r2SCAN+rVV10 gives beta-InSe [P63/mmc] a lattice constant a of 4.016 Å and a lattice constant c of 17.01 Å. In experiments on it, a = 4, c = 16.62 Å (β, exfoliated flakes, X-ray diffraction).
DFT (r2SCAN) predicts that ZnCu3Ni4 [I4/mmm] has a lattice constant a of 3.970 Å and a lattice constant c of 11.21 Å.
DFT-PBEsol predicts that a Cd_Ag center (site 1 of 2) in TiCrAgS4 [P2/m] (1/4 substitution) has a lattice constant a of 5.862 Å, a lattice constant b of 3.415 Å, a lattice constant c of 12.43 Å, a mean distance from the doped site to its 6 nearest neighbours of 2.659 Å and a change in volume per atom of 0.392 %.
DFT (r2SCAN) predicts that a Si_Al center in AlTlAg2S4 [I-4] (1/4 substitution) has a lattice constant a of 5.829 Å, a lattice constant c of 11.06 Å, a mean distance from the doped site to its 4 nearest neighbours of 2.145 Å and a change in volume per atom of 0.655 %.
DFT (r2SCAN) predicts that a Cu_W center in V2WO6 [P42/mnm] (1/4 substitution) has a lattice constant a of 4.603 Å, a lattice constant c of 8.851 Å, a mean distance from the doped site to its 6 nearest neighbours of 2.078 Å and a change in volume per atom of -0.979 %.
DFT (r2SCAN) predicts that CdSn3Te4 [P4/mmm] has a lattice constant a of 4.454 Å, a lattice constant c of 12.57 Å, a density of 6.518 g/cm³, a mean distance to the nearest neighbour of 3.104 Å and a mean distance from Cd to its 6 nearest neighbours of 3.128 Å.
DFT (r2SCAN) predicts that a Li_Ni center in CuAl2-type NiTa2 [I4/mcm] (doped with 12.5% lithium) has a lattice constant a of 6.192 Å, a lattice constant c of 4.847 Å, a mean distance from the doped site to its 10 nearest neighbours of 2.606 Å and a change in volume per atom of 0.233 %.
DFT (r2SCAN) predicts that a Si_Ge center (site 1 of 2) in CuGe2As3 [Cc] (1/12 substitution) has a lattice constant a of 6.832 Å, a lattice constant b of 11.88 Å, a lattice constant c of 6.846 Å, a mean distance from the doped site to its 4 nearest neighbours of 2.397 Å and a change in volume per atom of -0.518 %.
DFT (r2SCAN) predicts that a P_Si center (site 3 of 7) in Ge5Si7 [Pm] (1/14 substitution) has a lattice constant a of 5.492 Å, a lattice constant b of 3.927 Å, a lattice constant c of 11.69 Å, a mean distance from the doped site to its 4 nearest neighbours of 2.367 Å and a change in volume per atom of -0.775 %.
DFT (r2SCAN) gives Ni5GeSi [P4/mmm] a lattice constant a of 3.618 Å and a lattice constant c of 6.136 Å.
DFT (r2SCAN) predicts that GaCsSe2 [C2/c] has a lattice constant a of 7.764 Å, a lattice constant b of 12.69 Å and a lattice constant c of 6.196 Å. Measurements on GaCsSe2 (C2/c) find a = 7.646, b = 12.534, c = 6.163 Å (single crystal, 123 K, single-crystal X-ray diffraction, on the paper's own axes).
DFT (r2SCAN) predicts that a Pt_Nb center in 211 MAX phase AlNb2C (1/16 substitution) has a lattice constant a of 3.106 Å, a lattice constant c of 13.90 Å, a mean distance from the doped site to its 3 nearest neighbours of 2.468 Å and a change in volume per atom of -0.308 %.
DFT (r2SCAN) predicts that Ga substituting for Zn (site 1 of 2) in Cd3ZnS4 [P3m1] (1 in 6) has a lattice constant a of 4.085 Å, a lattice constant c of 26.70 Å, a mean distance from the doped site to its 4 nearest neighbours of 2.474 Å and a change in volume per atom of 0.884 %.
DFT (r2SCAN) predicts that In5Se6 [C2/m] has a lattice constant a of 6.989 Å, a lattice constant b of 12.08 Å, a lattice constant c of 7.118 Å and a β of the conventional cell of 109.6 °.
DFT (r2SCAN) predicts that a Mo_Ni center in NiPdGe [P4/nmm] (1/8 substitution) has a lattice constant a of 3.622 Å, a lattice constant c of 6.345 Å, a mean distance from the doped site to its 8 nearest neighbours of 2.541 Å and a change in volume per atom of 2.828 %.
DFT (r2SCAN) predicts that In substituting for Mo in Y2Mo2O7 [Fd-3m] (1 in 8) has a lattice constant a of 10.29 Å, a mean distance from the doped site to its 6 nearest neighbours of 2.144 Å and a change in volume per atom of 0.723 %.
DFT (r2SCAN) gives a Cu_Co center (site 2 of 3) in Co3FeY2Si4 [P-4m2] (1/12 substitution) a lattice constant a of 3.895 Å, a lattice constant c of 9.614 Å, a mean distance from the doped site to its 4 nearest neighbours of 2.318 Å and a change in volume per atom of 0.566 %.
hybrid DFT (HSE06) predicts that a Se_Cl center (site 2 of 3) in AgNa4Cl5 [C2/m] (1/15 substitution) has a lattice constant a of 6.992 Å, a lattice constant b of 3.971 Å, a lattice constant c of 16.56 Å, a mean distance from the doped site to its 6 nearest neighbours of 2.959 Å and a change in volume per atom of 1.735 %.
DFT (r2SCAN) gives GaSc2Y2N5 [R3m] a lattice constant a of 3.277 Å and a lattice constant c of 39.49 Å.
DFT (r2SCAN) predicts that a Ni_Ti center (14-fold site) in omega-phase Ti (1/36 substitution) has a lattice constant a of 4.553 Å, a lattice constant c of 2.798 Å, a mean distance from the doped site to its 14 nearest neighbours of 2.927 Å and a change in volume per atom of -1.575 %.
DFT (r2SCAN) predicts that an Ir_Pt center in PdPt2LaSi2 [C2/m] (1/8 substitution) has a lattice constant a of 7.278 Å, a lattice constant b of 4.203 Å, a lattice constant c of 7.074 Å, a mean distance from the doped site to its 7 nearest neighbours of 2.593 Å and a change in volume per atom of -0.322 %.
DFT (r2SCAN) predicts that Pd3Ti [I4/mmm] has a lattice constant a of 3.902 Å and a lattice constant c of 7.797 Å.
DFT (r2SCAN) gives a Ta_Yb center in Au2Yb [I4/mmm] (1/9 substitution) a lattice constant a of 3.689 Å, a lattice constant c of 8.967 Å, a mean distance from the doped site to its 10 nearest neighbours of 2.887 Å and a change in volume per atom of -2.392 %.
HSE06+D3 gives ordered MoSSe0.5Te0.5 [Cm] a lattice constant a of 27.26 Å, a lattice constant b of 3.252 Å, a lattice constant c of 5.598 Å, a density of 6.318 g/cm³, a mean distance to the nearest neighbour of 2.452 Å and a β of the conventional cell of 101.4 °.